Computed values

| formula | symmetry | system | functional | remark | result | experiment |
|---|---|---|---|---|---|---|
| Ga5InN6 | R3, no. 146 | - | DFT (LDA) | - | orientationally averaged effective hole mass (harmonic average) 0.397 m0 | - |
| Ag3Au3Sn2 | Pm | - | SCAN | - | computed band gap 0.00 eV | - |
| ZrS2 | P21/c | +0.8% biaxial strain in the (010) plane | GFN1-xTB (tight binding) | - | computed band gap 0.77 eV | unstrained ZrS2 (1T, P-3m1): band gap = 1.68 eV |
| As4Mg7Mn | P-42m, no. 111 | - | DFT (LDA) | - | DOS within ~0.4 eV of E_F 0.457 states/eV per atom; spin polarisation in the vicinity of the Fermi level -21.04 %; maximum site-projected spin moment 3.804 μ_B | - |
| Ca2MgPb2Sr | Pmn2_1, no. 31 | - | PBE+D3(BJ) | doubtful: it includes the strain energy of another functional's geometry | ΔE_f -0.40 eV per atom | - |
| Mg2SSe | P-4m2 | +3.6% biaxial strain in the (001) plane | HSE06@PBE | - | computed band gap 3.55 eV | - |
| ZnTiO3 (zinc metatitanate) | Pm-3m, no. 221 | at 8 GPa | DFT (r2SCAN) | - | a 3.762 Å; ρ 5.030 g/cm^3; average nearest-neighbor distance 2.037 Å | ZnTiO3 (R-3) at ambient pressure: density = 5.16 g/cm³ |
| Au3Hf | R-3m, no. 166 | - | DFT-PBEsol | - | DOS within ~0.4 eV of E_F 0.640 states/eV per atom | - |
| MoNiO6Pb2 | I4/m, no. 87 | - | DFT (r2SCAN) | - | magnetic moment per atom 0.00 μB/atom | - |
| MgSnGe2O7 | C2 | - | vdW-DF-C09 | - | min. optical phonon freq. at Γ (imag. as negative) -59.56 cm-1 | - |
| Bi4IO4Sb | C2/m, no. 12 | - | SevenNet-0 (machine-learned potential) | - | K_0 33 GPa | - |
| BaMnSb2 | I4/mmm, no. 139 | biaxially strained by +1% in the (001) plane | DFT-PBE | - | ε_⊥ (normal to the (001) plane) -0.860 % | - |
| H2LiZn | P4/mmm, no. 123 | - | DFT (r2SCAN) | - | ρ 3.411 g/cm^3; average nearest-neighbor distance 1.909 Å; a 3.570 Å; lattice parameter c 2.839 Å; avg. NN distance at the Li site (8 neighbors) 2.281 Å | - |
| ordered Ba0.5Sr0.5TiO3 | P4mm, no. 99 | +2.4% [100] uniaxial strain | r²SCAN+D3(BJ) | - | computed lowest direct band-gap energy E_dir 2.585 eV | Ba0.5Sr0.5TiO3 (alloy, Pm-3m): smallest direct gap = 3.96 eV (film, optical transmittance) |
| AlP (aluminium phosphide) | P-6m2, no. 187 | - | SevenNet-l3i5 (machine-learned potential) | - | shear modulus (VRH average) 34.09 GPa; VRH Young's modulus 93.12 GPa; energy relative to zinc blende 466.4 meV/atom; ν_H 0.366; aggregate compressional wave velocity V_P 7.464 km/s; v_t (polycrystal) 3.435 km/s | - |
| F6KNa2Sc | Fm-3m, no. 225 | - | DFT-PBEsol | - | ρ 2.324 g/cm^3; average nearest-neighbor distance 2.272 Å; a 8.869 Å; avg. NN distance at the Sc site (6 neighbors) 2.000 Å | - |
| Cr2MgSe4 | Fd-3m, no. 227 | - | DFT-PBE | - | ρ 4.741 g/cm^3; average nearest-neighbor distance 2.558 Å; a 10.76 Å; avg. NN distance at the Mg site (4 neighbors) 2.573 Å | - |
| hcp Au | P63/mmc | +0.8% biaxial strain in the (11-20) plane | DFT (LDA) | - | mean magnitude of the group velocity on the Fermi surface 12.45 10⁵ m/s | - |
| YScO3 (yttrium scandate) | R3c, no. 161 | - | hybrid DFT (HSE06) | - | computed lowest direct band-gap energy E_dir 6.258 eV | - |
| CoCu | P3m1, no. 156 | biaxially strained by +1.5% in the (0001) plane | MACE-MPA-0 (machine-learned potential) | - | average volume per atom 11.7 Å^3/atom | - |
| MoN (molybdenum mononitride) | P6_3/mmc, no. 194 | +1.6% biaxial strain in (0001), no Poisson relaxation | DFT-PBE | - | DOS within ~0.2 eV of E_F 0.417 states/eV per atom; energy difference ΔE with respect to the unstrained lattice 11.90 meV/atom; mean in-plane stress σ_∥ (positive = tensile) 11.80 GPa | - |
| AlPSr | P4/nmm, no. 129 | - | SevenNet-l3i5 (machine-learned potential) | without LO-TO splitting | highest-frequency Γ mode without LO–TO splitting 498 cm-1 | - |
| BeCOSi | Pm, no. 6 | - | DFT (r2SCAN) | - | computed band gap 0.49 eV | - |
| WS2 (tungsten disulphide) | P-3m1, no. 164 | - | PBE+D3(BJ) | - | average volume per atom 17.2 Å^3/atom | WS2 (R3m): volume = 17.74 Å³/atom (diffraction) |
| TiP-type molybdenum monocarbide | - | at the lattice parameters of MoN | DFT-PBE | - | DOS within ~0.2 eV of E_F 0.328 states/eV per atom | - |
| Hf2IPSi2 | P4mm, no. 99 | -2% [001] uniaxial strain | DFT-PBEsol | - | DOS within ~0.2 eV of E_F 0.204 states/eV per atom; energy difference ΔE with respect to the unstrained lattice 1.873 meV/atom; uniaxial stress σ (positive in tension) -1.347 GPa | - |
| ordered W0.5Mo0.5N | Imm2, no. 44 | biaxially strained by +1.6% in the (010) plane | DFT (r2SCAN) | - | a 2.897 Å; lattice parameter b 11.33 Å; lattice parameter c 5.030 Å; ρ 12.38 g/cm^3; average nearest-neighbor distance 2.168 Å; smallest first-neighbour distance of molybdenum 2.171 Å | - |
| ordered Cd0.5Hg0.5S | R-3m, no. 166 | - | r²SCAN+rVV10+SOC | doubtful: it includes the strain energy of another functional's geometry | ΔE_f -0.45 eV per atom | - |
| Cd2HgTe3 | I-4m2, no. 119 | biaxially strained by -2.4% in the (001) plane | DFT-PBEsol | - | ε_⊥ (normal to the (001) plane) 3.261 % | - |
| MgCd2HgTe4 | Cm | - | MACE-MPA-0+D3(BJ) (machine-learned potential) | - | min. optical phonon freq. at Γ (imag. as negative) 20.16 cm-1 | - |
| Co (cobalt) | Fm-3m, no. 225 | - | DFT-PBEsol | - | Debye temperature Θ_D from the average sound velocity 546.1 K | Debye temperature = 410 K (cubic) |
| Co2NiPt | Cmmm, no. 65 | -2.25% [001] uniaxial strain | EAM (force field) | - | energy difference ΔE with respect to the unstrained lattice 3.360 meV/atom; uniaxial stress σ (positive in tension) -4.159 GPa | - |